Calculated properties

| compound | symmetry | system | method | remark | result | lab value |
|---|---|---|---|---|---|---|
| SnLa2Li2Si2 | Cmc2_1 | - | PET-OMat-S (machine-learned potential) | - | bulk modulus 55 GPa | - |
| Mo4SSe5Te2 | P3m1 | P3m1 configuration, 4% heteroatomic pairs | PBE+D3(BJ) | - | energy relative to the P3m1 order with 12% unlike pairs 0.843 meV/atom | - |
| TaO2F | P4/mmm | uniaxially strained by +0.75% along [110] | PET-OMAD-S (machine-learned potential) | - | energy relative to the unstrained cell 0.525 meV/atom; uniaxial stress, positive in tension 1.492 GPa | - |
| TaAlBa2O6 | Fm-3m | - | PBE0@PBE | - | calculated band gap 6.2 eV | - |
| HfZrSe2Te2 | - | 2D slab, in the unit cell of ZrTiSe2Te2 | PBEsol | - | mean distance to the nearest neighbour 2.706 Å; height between the outermost atoms 3.487 Å; mean distance from the Hf site to its 6 nearest neighbours 2.744 Å | - |
| Li4BN2Cl | P4/mmm | - | PBEsol | without LO-TO splitting | highest zone-center phonon frequency 1661 cm⁻¹ | - |
| NiCu2O3 | P4_2/mmc | uniaxially strained by +1.2% along [110] | LDA | - | density of states within about 0.4 eV of the Fermi level 0.601 states/eV per atom; energy relative to the unstrained cell 0.123 meV/atom; uniaxial stress, positive in tension 0.347 GPa | - |
| CaF2 | Fm-3m | - | PBEsol | - | calculated band gap 7.1 eV | band gap = 12.0 eV (298 K) |
| NbTaLi2O6 | R3 | under biaxial strain of +2% in the (0001) plane | CHGNet 0.3.0 (machine-learned potential) | - | volume 11 Å³ per atom | - |
| PtS2 | - | 2D slab | PBE | without LO-TO splitting | highest zone-center phonon frequency 325 cm⁻¹ | - |
| BaLiH3 | Pm-3m | - | PBE+D4 | - | shear modulus (Hill average) 41.93 GPa; Young's modulus (Hill average) 92.38 GPa; elastic constant C11 90.21 GPa; elastic constant C12 12.85 GPa; elastic constant C44 44.25 GPa | - |
| LiBiV4O12 | P-1 | at 10 GPa | PBE0 | - | calculated band gap 3.0 eV | - |
| Li4TeO5 | P-1 | under biaxial strain of -4.5% in the (010) plane | PW91 | - | hole mass (harmonic mean over directions) 1.819 m_e | - |
| Li2LaGa | Fm-3m | - | PBE | - | density 4.513 g/cm³; mean distance to the nearest neighbour 2.985 Å; lattice constant a 6.893 Å; mean distance from the Ga site to its 8 nearest neighbours 2.985 Å | - |
| Ge2TeSe | Pmc2_1 | uniaxially strained by -1.2% along [100] | rev-vdW-DF2 | - | longest distance from Te to its first shell of neighbours 2.823 Å; mean transverse strain 0.472 % | - |
| BaTiO3 | Pm | +1% biaxial strain in the (001) plane | GW (G₀W₀@PBE) | - | calculated band gap 3.2 eV | BaTiO3 (perovskite): band gap = 3.2 eV (approximate, undoped) |
| zinc-blende BP | - | uniaxially strained by -4.5% along [111] | PBEsol | - | static dielectric constant 10 | unstrained BP (zincblende, F-43m): static permittivity = 11 (300 K) |
| Mg2AuGe | F-43m | - | PBE | - | density of states within about 0.2 eV of the Fermi level 0.509 states/eV per atom; mean Fermi velocity 8.220 10⁵ m/s | - |
| MnErGe | Pnma | - | PBE | - | lattice constant a 6.967 Å; lattice constant b 4.109 Å; lattice constant c 7.910 Å | a = 6.979, b = 4.079, c = 8.091 Å (diffraction, on the paper's own axes) |
| SnSiO4 | Cmmm | (001)-plane biaxial strain: +1%, cell clamped out of plane | PBEsol | - | lowest optical phonon at the zone centre (negative if imaginary) 146.1 cm⁻¹; mean electronic relative permittivity 4.157 | - |
| α-NaH2N | Fddd | +1.5% uniaxial strain along [001] | PBE | - | calculated smallest direct gap 2.026 eV | - |
| WGaIn7Se7 | P3m1 | - | r2SCAN | doubtful: it includes the strain energy of another functional's geometry | formation energy -0.3 eV per atom | - |
| Sn2SSe | R-3m | on the lattice of Pb2SSe | PET-OMat-S (machine-learned potential) | - | lowest optical phonon at the zone centre (negative if imaginary) -81.04 cm⁻¹ | - |
| Cs2Fe3HfF12 | C2/m | - | PBE+U | - | formation energy -3.2 eV per atom | - |